Calculated properties

crystal & symmetry & method & result & experiment \\
\hline
Y4IrTe & Pnma & r2SCAN & shear modulus 31 GPa; Young's modulus 80 GPa & - \\
YCr(BO3)2 & R-3 & r2SCAN+U & Debye mean of the sound speeds 4.70 km/s; highest sound speed in any direction 9.44 km/s; lowest sound speed in any direction 3.38 km/s; acoustic impedance of a polycrystal 34.4 MRayl; least lattice thermal conductivity at 300 K by Cahill's model 1.46 W/(m K) & - \\
Mg4ZrN4 & P-1 & r2SCAN+rVV10 & largest acousto-optic figure of merit for longitudinal sound 1.39 10⁻¹⁵ s³/kg; largest Brillouin figure n⁷p²/ρv 146 10⁻⁹ m² s/kg; change of the mean refractive index with pressure 0.51 10⁻³ per GPa; largest stress-optic coefficient 8.73 per TPa & - \\
rutile GeO2 & P4_2/mnm & r2SCAN & energy of formation -1.81 eV per atom & formation enthalpy -580.1 kJ/mol (298.15 K) \\
Zr8Sn4CN3 & P-3m1 & r2SCAN & shear modulus 80 GPa; Young's modulus 202 GPa & - \\
ZnBeO2 & I-42d & r2SCAN+rVV10 & net moment 0.00 μB per atom & - \\
SrNb6O16 & Amm2 & HSE06 & calculated least direct gap 3.79 eV & - \\
Hf(CN2)2 & Pbcn & r2SCAN & energy of formation -0.63 eV per atom & - \\
TaRhGe & Pnma & r2SCAN & width of the hyperbolic range of photon energy 0.00 eV; chroma C* 4; lightness L* 78.1; redness a* -2; yellowness b* 4; least plasma energy over polarisations 1.39 eV & - \\
Pr3PS2 & Immm & r2SCAN & energy of formation -2.18 eV per atom & - \\
Ca2HfO4 & Pbca & r2SCAN & density 5.57 g/cm³; energy above competing phases 37 meV/atom; cohesive energy 6.62 eV/atom & - \\
Na2Ga7Ge & P-4m2 & r2SCAN & spin polarisation of the current, negative for the minority spin 0.00 %; lowest plasma frequency of any direction 1.95 eV; highest plasma frequency of any direction 5.95 eV; resistivity times mean free path 19.5 10⁻¹⁶ Ω m²; resistivity times mean free path, along the best axis 13.9 10⁻¹⁶ Ω m²; resistivity times mean free path, along the worst axis 102.4 10⁻¹⁶ Ω m² & - \\